Simulation summary

[MS1] SrCaAg2As2 (#164) (remark: doubtful: it includes the strain energy of another functional's geometry): enthalpy of formation = -0.8 eV per atom
[r2SCAN+SOC] TiAu8 (I4/mmm): electronic density of states near the Fermi level (within about 0.4 eV) = 0.645 states/eV per atom
[optB88-vdW] CuGeP2 (#122), (1 1 0) facet, 5.6 Å thin film: electronic density of states near the Fermi level (within about 0.2 eV) = 0.677 states/eV per atom
[r2SCAN] CaPt4Ga6 (#187), Ni dopant on a Pt site (10-fold site), substituted fraction x = 1/12: ΔE_sub = 1.1 eV
[r2SCAN] In6GaP7 (#146): unit cell dimension a = 10.92 Å, c = 20.23 Å
[r2SCAN] RuAl2 (#70): V/N = 14 Å3/atom
[HSE06+D3(BJ)] beta-As2Te3, Br dopant on an As site, substituted fraction x = 1/14 (remark: doubtful: it includes the strain energy of another functional's geometry): ΔE_sub = 1.1 eV
[GW (G0W0 from PBE)] IrAsTe, film, in (010) orientation,, thickness ≈ 12 Å, S substituted for the outermost Te: calculated band gap E_g = 1.2 eV
[r2SCAN+D3(BJ)] MgCdZn2O4 (P-42m), neutral Zn vacancy, 32-atom cell: cell spin magnetic moment = 2 μ_B, largest on-site spin moment = 0.313 μ_B
[MACE-MPA-0 (machine-learned potential)] CaRhN (#131), neutral C interstitial, 24-atom simulation cell, with respect to the elemental phases: defect formation energy = 1.0 eV
[HSE06] Ti2TaMo6 (#12), (1 0 0) facet, 7.7 Å thin film: WF = 3.9 eV
[HSE06] YNbIr2Sb2 (#31), (1 0 0) facet, 8.9 Å thin film: calculated minimum direct band gap = 0.427 eV
[r2SCAN] TaPt (#123), (1 1 0) facet, 13.8 Å thin film: mean distance to the closest neighbouring atom = 2.777 Å, vertical distance between the film's topmost and bottommost nuclei = 11.94 Å, min. internuclear distance = 2.745 Å
[HSE06] Sc2PBi (R-3m): calculated band gap E_g = 0.0 eV
[HISS] Y2Ti2O5S2 (I4/mmm), (101) surface, 7.4 Å film: calculated band gap E_g = 2.9 eV [experimental value: bulk Y2Ti2O5S2 (Ruddlesden-Popper type layered perovskite, tetragonal, I4/mmm): band gap = 1.9 eV (powder, UV-vis diffuse reflectance spectroscopy)]
[SevenNet-0 (machine-learned potential)] B2 ScAl (Pm-3m): VRH shear modulus G = 13.76 GPa, Hill Young's modulus E_H = 39.20 GPa, second-order elastic constant C11 = 89.53 GPa, second-order elastic constant C12 = 85.82 GPa, second-order elastic constant C44 = 37.44 GPa, Hill-averaged Poisson ratio = 0.425
[r2SCAN+D3(BJ)] SnSSe (C2/m), sheet, 2 layers: cleavage energy E_cl = 0.3 J/m^2
[PBEsol] AgCuHgSiS4 (#82): B_0 = 77 GPa
[optB88-vdW] Hf6GaSb2 (#189), Bi dopant on a Sb site, substituted fraction x = 1/6: electronic density of states near the Fermi level (within about 0.4 eV) = 0.394 states/eV per atom
[DD-RSH-CAM] Bi2OS2 (#129), Sb dopant on a Bi site (4-fold site), x_Sb = 12.5% (remark: doubtful: differences from other cells or methods may come from unequal k-meshes, smearings or other settings): calculated largest energy gap near the Fermi level = 1.295 eV, calculated energy separation between the highest filled and lowest empty states = 1.295 eV [experimental value: undoped Bi2OS2 (tetragonal layered, CeOBiS2 type, P4/nmm): band gap = 0.99 eV (powder, diffuse reflectance)]
[HSEsol] SrGe2As2, neutral Sr vacancy in a sheet, 35-atom cell: calculated largest energy gap near the Fermi level = 0.821 eV
[r2SCAN+D3(BJ)] YLuO3 (#148), Sc dopant on an Y site, substituted fraction x = 1/6: calculated largest energy gap near the Fermi level = 4.851 eV, calculated energy separation between the highest filled and lowest empty states = 4.851 eV
[PBEsol+D3(BJ)] InGaSSe2 (#160): calculated band gap E_g = 0.4 eV
[HLE17] YScN2 (P-3m1): calculated largest energy gap near the Fermi level = 0.501 eV, calculated energy separation between the highest filled and lowest empty states = 0.501 eV